First-principles data

PET-OMAD-S+D3(BJ) (machine-learned potential) gives Cu$_{2}$WS$_{4}$ (copper tungsten sulfide) (No. 111) (-3% biaxial strain in the (001) plane) a volume of 18.7 Å³/atom. When unstrained WS2 (P63/mmc) is measured, the volume is 17.68 Å³/atom (diffraction). GFN1-xTB (tight binding) predicts that WS$_{2}$ (tungsten disulfide) (No. 194) (+1.5% uniaxial strain along [1-100]) has a volume of 17.2 Å³/atom. Measurements on BaBiO2I (Cmcm) find a volume of 24.69 Å³/atom (diffraction). SevenNet-0 (machine-learned potential) gives BaBiO2I (Cmcm) a volume of 26.6 Å³/atom. Measurements on AgI (P6mm) find a volume of 34.45 Å³/atom (diffraction). PBEsol predicts that AgI (silver iodide) (No. 225) has a volume of 26.8 Å³/atom.